{"formula": "Na2Pd(CN)4", "sg": "I4_1/a", "xc": "DFT-HSE06", "static relative permittivity": 5.7}
{"formula": "In2Se3 (diindium triselenide)", "sg": "R3m", "xc": "r2SCAN+rVV10", "formation energy per atom [eV/atom]": -0.68, "lab value": "formation enthalpy -275.8 kJ/mol, or -0.5717 eV/atom (recommended value from an assessment of experiments)"}
{"formula": "BeHfF6", "sg": "P1", "xc": "rev-vdW-DF2", "net magnetization [μ_B/atom]": 0.00}
{"formula": "Sc3Ti2N5", "sg": "C2/m", "xc": "DFT-r2SCAN", "volume per atom [Å³ per atom]": 10.5}
{"formula": "Ba4PdHg3", "sg": "Im-3m", "xc": "r2SCAN+rVV10", "formation energy per atom [eV/atom]": -0.54}
{"formula": "AcAu2", "sg": "P6/mmm", "xc": "DFT-PBE", "D_calc [g/cm3]": 12.86, "E_compound − E_competing phases [meV/atom]": -91, "atomization energy per atom [eV/atom]": 4.11, "D(E_F) [per eV per atom]": 0.58}
{"formula": "CaPd2P2", "sg": "I4/mmm", "xc": "DFT-r2SCAN", "electrical resistivity due to phonon scattering at 300 K along the least resistive direction [μΩ cm]": 11.78}
{"formula": "L21 AgAuZn2", "xc": "DFT-r2SCAN", "D_calc [g/cm3]": 11.64, "E_compound − E_competing phases [meV/atom]": -5, "atomization energy per atom [eV/atom]": 2.45, "D(E_F) [per eV per atom]": 0.23}
{"formula": "cubic perovskite silver tantalate", "xc": "r2SCAN+rVV10", "volume per atom [Å³ per atom]": 12.3, "lab value": "AgTaO3 (R3c): volume 12.10 Å³/atom (diffraction)"}
{"formula": "ScZrN2", "sg": "R-3m", "xc": "r2SCAN, quasi-harmonic to first order", "r²SCAN orientation-averaged coefficient of linear thermal expansion at 300 K [×10⁻⁶ K⁻¹]": 6.8, "linear thermal expansivity α averaged from 300 K to 1000 K using the r2SCAN meta-GGA [×10⁻⁶ K⁻¹]": 8.1, "mode-averaged Grüneisen parameter at 300 K calculated with the r²SCAN functional": 1.70, "(∂P/∂T)_V at 300 K (r2SCAN) [MPa/K]": 4.68}
{"formula": "Pd2PtH2", "sg": "Cc", "xc": "DFT-r2SCAN", "net magnetization [μ_B/atom]": 0.00}
{"formula": "TlIn3I2Br2", "sg": "P2_1/m", "xc": "r2SCAN+rVV10", "formation energy per atom [eV/atom]": -0.68}
{"formula": "K2Sr2OI4", "sg": "Ibam", "xc": "G0W0 with spin-orbit coupling", "calculated band gap [eV]": 4.86}
{"formula": "LiNi2O4", "sg": "Imma", "xc": "r2SCAN+U", "site magnetic moment (max.) [μB]": 0.95, "J_s [T]": 0.18, "magnetic energy difference ΔE = E_other − E_FM (lowest-energy other order) [meV per magnetic atom]": 3}
{"formula": "LiAuTe", "sg": "F-43m", "xc": "r2SCAN+rVV10", "D_calc [g/cm3]": 8.10, "E_compound − E_competing phases [meV/atom]": 135, "atomization energy per atom [eV/atom]": 3.13, "D(E_F) [per eV per atom]": 0.00}
{"formula": "YMgHg2", "sg": "Fm-3m", "xc": "DFT-r2SCAN", "net magnetization [μ_B/atom]": 0.00}
{"formula": "Be2ZnP2", "sg": "P-3m1", "xc": "DFT-r2SCAN", "D_calc [g/cm3]": 3.55, "E_compound − E_competing phases [meV/atom]": 79, "atomization energy per atom [eV/atom]": 3.40, "D(E_F) [per eV per atom]": 0.11}
{"formula": "NaRhSeS", "sg": "P3m1", "xc": "DFT-r2SCAN", "volume per atom [Å³ per atom]": 19.1}
{"formula": "ThNCl", "sg": "P4/nmm", "xc": "r2SCAN, of the electrons alone, at long wavelengths", "refractive index n": 2.335, "optical anisotropy Δn": 0.187}
{"formula": "ThCr2B6", "sg": "Immm", "xc": "DFT-r2SCAN", "formation energy per atom [eV/atom]": -0.56}
{"formula": "BaPdBi", "sg": "P2_13", "xc": "r2SCAN with spin-orbit coupling", "average band spin splitting at the Fermi energy calculated with r2SCAN [meV]": 67}
{"formula": "KBaNbO4", "sg": "Cmc2_1", "xc": "DFT-r2SCAN", "formation energy per atom [eV/atom]": -2.87}
{"formula": "ε-Au3In", "xc": "DFT-r2SCAN", "volume per atom [Å³ per atom]": 18.4, "lab value": "volume 17.98 Å³/atom (diffraction)"}
{"formula": "Mg3Ti2B10", "sg": "Cmmm", "xc": "DFT-r2SCAN", "net magnetization [μ_B/atom]": 0.00}
{"formula": "Nb2Tc3Fe", "sg": "P4/mmm", "xc": "DFT-r2SCAN", "D_calc [g/cm3]": 9.77, "atomization energy per atom [eV/atom]": 6.23, "D(E_F) [per eV per atom]": 0.762}
{"formula": "Ca(N3)Cl", "sg": "P2_1/m", "xc": "DFT-r2SCAN", "formation energy per atom [eV/atom]": -0.94}
{"formula": "NH3F", "sg": "R-3m", "xc": "BSE on r2SCAN", "N K-edge linear dichroism [Mb]": 16.563, "energy of the first N K-edge peak below the conduction band minimum (BSE) [eV]": 4.9}
{"formula": "Ca4LaN3", "sg": "R-3m", "xc": "PBEsol, harmonic", "lowest non-acoustic phonon frequency at Γ using the PBEsol functional (negative values denote imaginary modes) [cm^-1]": 17, "GGA-PBEsol frequency of the top Gamma-point phonon excluding the LO shift [cm^-1]": 475, "PBEsol-calculated frequency of the lowest-lying cell-doubling phonon (negative for an unstable mode) [cm^-1]": 9, "GGA-PBEsol frequency of the leading phonon instability (negative, 0 if absent) [cm^-1]": 0, "highest phonon frequency calculated with PBEsol [cm^-1]": 475, "PBEsol mean phonon frequency ⟨ω⟩ [cm^-1]": 224}
{"formula": "BiInSe3", "sg": "R3m", "xc": "DFT-r2SCAN", "D_calc [g/cm3]": 6.57, "E_compound − E_competing phases [meV/atom]": 14, "atomization energy per atom [eV/atom]": 3.00}
{"formula": "Ra2TiO4", "sg": "Cmcm", "xc": "DFT-HSE06", "calculated minimum vertical gap between the valence and conduction bands [eV]": 4.05}
{"formula": "Na2Pt(BO3)2", "sg": "R-3", "xc": "DFT-HSE06", "calculated minimum vertical gap between the valence and conduction bands [eV]": 3.91}
{"formula": "HgInAlS4", "sg": "I-4", "xc": "the Wannier-Mott model (on r2SCAN's masses and permittivity)", "remark": "by the Wannier-Mott model", "calculated exciton binding energy E_b accounted for in the optical band gap [eV]": 0.07}